Simulation summary

At the DFT-HSE06 level, Mg4SnSiO8 (space group P3m1) (+2% axial strain along [1-100] at fixed cross-section) shows a calculated smallest direct gap of 4.706 eV. At the HSE12s level, lead ferrotantalate (Pb2FeTaO6) (space group Pmm2) (+2% axial strain along [001] at fixed cross-section) (remark: not the ground state) shows a calculated band gap of 2.94 eV. At the PET-MAD-S 1.6 (machine-learned potential) level, rock-salt gallium monotelluride (space group Fm-3m) shows a volume of 25.2 Å³ per atom. Experiment gives GaTe (C2/m) a volume of 29.94 Å³/atom (diffraction). According to PET-OMAD-S (machine-learned potential), Ca2LaCuSe4 (space group Cmmm) (remark: without LO-TO splitting) has a top optical phonon of 248 cm⁻¹. According to PET-OMAD-S (machine-learned potential), Cs2GeCl5Br (space group I4mm) (+3% strain applied along the [001] axis) has an energy relative to the unstrained cell of 0.989 meV/atom and a uniaxial stress, positive in tension of 0.355 GPa. According to BEEF-vdW, AuCd4 (space group I4/m) (with the lattice vectors of AuAg4) has a density of states within about 0.2 eV of the Fermi level of 0.338 states/eV per atom. According to DFT (LDA), ordered HgS0.8Te0.2 (space group I-4) has a volume of 26.7 Å³ per atom. At the DFT-PBEsol level, Zr8Mo (space group I4/mmm) shows a lowest optical phonon at the zone centre (negative if imaginary) of -39.64 cm⁻¹. At the DFT-r2SCAN level, CuPS3 (space group C2/m) (C2/m order with 43% unlike pairs) shows a density of states within about 0.4 eV of the Fermi level of 0.330 states/eV per atom. At the SCAN+rVV10 level, KLiZn3O4 (space group Cm) (remark: doubtful: it includes the strain energy of another functional's geometry) shows an energy of formation of -1.75 eV per atom. According to DFT-r2SCAN, Ti4WCu3 (space group P4/mmm) has an energy of formation of -0.06 eV per atom. According to DFT-PBEsol, CsNa2NbSe4 (space group I-42m) has a lowest optical phonon at the zone centre (negative if imaginary) of 35.08 cm⁻¹. At the BEEF-vdW level, Ge3Sn2S3Te2 (space group Cm) (remark: doubtful: it includes the strain energy of another functional's geometry) shows an energy of formation of -0.22 eV per atom. According to TPSS, LiAc2OsSe6 (space group Fm-3m) has a density of states within about 0.2 eV of the Fermi level of 0.969 states/eV per atom. According to MS0, strontium squarate (SrC4O4) (space group I41/amd) has a mean electron mass of 2.73 electron masses. At the DFT-r2SCAN level, FrCs2Ag3Sb2 (space group R-3m) shows a bulk modulus of 18 GPa. According to DFT-r2SCAN, V2InC (space group P63/mmc) has a volume of 13.3 Å³ per atom. According to PET-OMat-S (machine-learned potential), HfZr2Ni4Ge4 (space group Immm) (remark: without LO-TO splitting) has a top optical phonon of 282 cm⁻¹. According to DFT-HSE06, Mg4IrPtAl2 (space group P-6m2) (-2% biaxial strain in the (0001) plane) has an energy relative to the unstrained cell of 10.64 meV/atom and a mean in-plane stress, positive in tension of -5.455 GPa. At the DFT-HSE06 level, Ca3CdO4 (space group Pmmm) shows a calculated smallest direct gap of 4.166 eV, a hole mass (harmonic mean over directions) of 1.039 m_e and a median energy of the optical transitions of 10.40 eV. According to DFT (LDA), HfIr (space group P4/mmm) has an elastic constant C13 of 218.8 GPa, an elastic constant C33 of 362.4 GPa, an elastic constant C44 of 78.13 GPa, a Poisson's ratio (Hill average) of 0.371, a longitudinal speed of sound in a polycrystal of 4.288 km/s and a transverse speed of sound in a polycrystal of 1.944 km/s. At the PET-OMat-S (machine-learned potential) level, MnPt3Ni12 (space group P4/mmm) shows a bulk modulus of 194 GPa. According to SCAN, CaHfPb2O6 (space group P4mm) has an energy of formation of -2.32 eV per atom. At the r²SCAN+D3(BJ) level, cubic perovskite sodium metaniobate (P = 2 GPa) shows a calculated smallest direct gap of 2.917 eV. Measurements on NaNbO3 (Pbcm) at ambient pressure find a smallest direct gap of 4.45 eV (295 K, spectroscopic ellipsometry).